[PBE] cubic GaAs, biaxial ε_∥ = -2.4%, (001) plane (remark: doubtful: the gap is so narrow that the bands may be inverted): conduction-band effective mass = 0.02 m_0 [experiment: unstrained GaAs (F-43m): electron mass 0.066 m_e]
[LDA] ordered HfS0.5Se1.5 [P3m1, no. 156], uniaxial strain ε = +2.4% along [11-20] (remark: doubtful: the gap is so narrow that the bands may be inverted): conduction-band effective mass = 0.43 m_0
[PBEsol] YCuSe2 [P2_1/c, no. 14], biaxial ε_∥ = -1.5%, (100) plane: conduction-band effective mass = 0.25 m_0
[LDA] Sc2InN3 [C2/m, no. 12]: conduction-band effective mass = 0.41 m_0
[GLLB-SC] Y2AlN3 [P-3m1, no. 164], at 8 GPa: conduction-band effective mass = 0.34 m_0
[rev-vdW-DF2] SbI3 [P6_3, no. 173], uniaxial strain ε = -1.2% along [11-20]: conduction-band effective mass = 0.42 m_0
[LDA] KLaHf2O6 [Pmm2, no. 25]: conduction-band effective mass = 0.58 m_0
[PBEsol] LaBiAl2O6 [I-42m, no. 121]: conduction-band effective mass = 0.29 m_0
[PBEsol] CdSnO3 [R32, no. 155]: conduction-band effective mass = 0.15 m_0
[PBEsol] ordered ScTa0.5Nb0.5O4 [P2, no. 3], +2.4% axial strain along [100] at fixed cross-section: conduction-band effective mass = 1.88 m_0
[rev-vdW-DF2] ordered W0.25Mo0.75S0.75Te1.25 [Pm, no. 6], at 4 GPa: conduction-band effective mass = 0.51 m_0
[r2SCAN+D4] MgSiAs2 [Pna2_1, no. 33]: conduction-band effective mass = 0.39 m_0
[revTPSS] Tl3TaSe4 [I-43m, no. 217], with the lattice vectors of Tl3VSe4: conduction-band effective mass = 0.56 m_0
[PBE] Mg6SnZnSe8 [C2/m, no. 12] (remark: doubtful: the gap is so narrow that the bands may be inverted): conduction-band effective mass = 0.28 m_0
[PBE] Be3CdS2Te2 [R3m]: conduction-band effective mass = 0.27 m_0
[LDA] ordered ZnGa0.5Al1.5O4 [Cm, no. 8], biaxial ε_∥ = +2.4%, (100) plane: conduction-band effective mass = 0.29 m_0
[PBE] ordered Sn0.5Si0.5ZrO4 [P-42m, no. 111], at 7.5 GPa: conduction-band effective mass = 0.82 m_0
[r²SCAN] HfZrTi2O8 [C2/m], -1% biaxial strain in the (100) plane: conduction-band effective mass = 0.94 m_0
[BLYP] ordered ScAl0.5Ga0.5O3 [R3, no. 146]: conduction-band effective mass = 0.65 m_0
[LDA] NaLaHf2O6 [I-42m, no. 121]: conduction-band effective mass = 1.18 m_0
[LDA] ScTaO4 [Cmmm, no. 65] (remark: doubtful): conduction-band effective mass = 0.85 m_0
[LDA] MgZn2O3 [Cmc2_1, no. 36], under +3% shear between [010] and [100]: conduction-band effective mass = 0.25 m_0
[WC] GaTe, atomically thin sheet: conduction-band effective mass = 0.28 m_0
[PBE] ZnSnSi2O7 [C2, no. 5]: conduction-band effective mass = 0.37 m_0